Calculated properties

orthorhombic Ti20Ga7Sn8 [No. 51] / r²SCAN (remark: the magnetic order is undecided) / magnetization M 0.0 μ_B/atom
rhombohedral Mg3Mn3V4O16 (10-11) surface [No. 155] / r²SCAN+U (remark: may be polar) / surface formation energy 1.0 J m⁻²
rhombohedral TlTeO4 [No. 166] / r²SCAN+rVV10 (remark: the magnetic order is undecided) / magnetization M 0.1 μ_B/atom
monoclinic NaCaSbTe3 [No. 8] / r²SCAN+rVV10 / V/N 32 A^3/atom
Ti7C6 [R-3] / r²SCAN / density 4.74 g cm⁻³ / E_compound − E_competing phases -5 meV/atom / E_coh per atom 7.03 eV per atom / total density of states (TDOS) at EF 0.20 per eV per atom
tetragonal Fe2Ga [No. 139] / r²SCAN / magnetization M 1.7 μ_B/atom
orthorhombic Ta6PdTe [No. 63] / r²SCAN / ΔHf -0.1 eV per atom
orthorhombic Zn2TaN3 [No. 36] / r²SCAN+rVV10 / V/N 12 A^3/atom
monoclinic Bi5InO6(NO3)4F2 [No. 3] / HSE / computed direct band gap 4.05 eV / computed Eg (with SOC) 3.29 eV
CdZn2Be2S5 [C2], P on S's site / r²SCAN+rVV10, against HSE06's band edges / acceptor ionisation energy (EA − EV) 1.32 eV / deepest defect level measured from the nearest band edge 1.32 eV / photon energy at the acceptor emission maximum 2.27 eV / classical barrier for nonradiative carrier capture 3.51 eV
trigonal Ti7Pt2C6 [No. 164] / r²SCAN / ΔHf -0.9 eV per atom
triclinic Rb6CuZnNb3Te12 [No. 2] / r²SCAN+rVV10 / magnetization M 0.0 μ_B/atom
orthorhombic Hg5Ga16Ge3As24 [No. 25], slab: large / r²SCAN (remark: +0.23 eV on another face) / O adsorption energy (r2SCAN) 0.57 eV
rhombohedral NaLi4CuAs2 [No. 160] / r²SCAN / ΔHf -0.6 eV per atom
ZnNi12O6(OH)10F4 [C2/m] / r²SCAN+U / magnetization M 0.0 μ_B/atom
RaTaO3 [Pm-3m], (110) surface / r²SCAN / surface formation energy 1.3 J m⁻²
Hf2Zr2Hg2C3 [P-3m1], (0001) surface / the study of adsorption in BEEF-vdW (on RPBE's structures) / BEEF-vdW error estimate for E_ads(O) 0.22 eV
monoclinic Ba11Ca7B12N24 (2 0 -1) surface [No. 12] / r²SCAN+rVV10 / surface formation energy 0.9 J m⁻²
ZnMo2O7 [Pa-3] / r²SCAN / ΔHf -2.0 eV per atom
cubic Dy5Lu3Ru2Sn2 [No. 216] / r²SCAN / mean energy for a set of vacant lattice sites 1.76 eV
BiAsO4 [I41/amd] / r²SCAN+rVV10 / V/N 14 A^3/atom; vs experimental value: BiAsO4 (P21/c): volume = 13.35 Å³/atom (diffraction)
monoclinic Cs8BaNi5Te10 [No. 8] / r²SCAN+rVV10 / density 5.36 g cm⁻³ / E_compound − E_competing phases 81 meV/atom / E_coh per atom 3.27 eV per atom
tetragonal Mg2Cd3TeS4 [No. 119] / r²SCAN+rVV10 / density 4.16 g cm⁻³ / E_compound − E_competing phases 51 meV/atom / E_coh per atom 3.29 eV per atom
Os3Ir2ZnSi4 [R-3m] / r²SCAN / density 14.64 g cm⁻³ / E_compound − E_competing phases 85 meV/atom / E_coh per atom 6.21 eV per atom / total density of states (TDOS) at EF 0.11 per eV per atom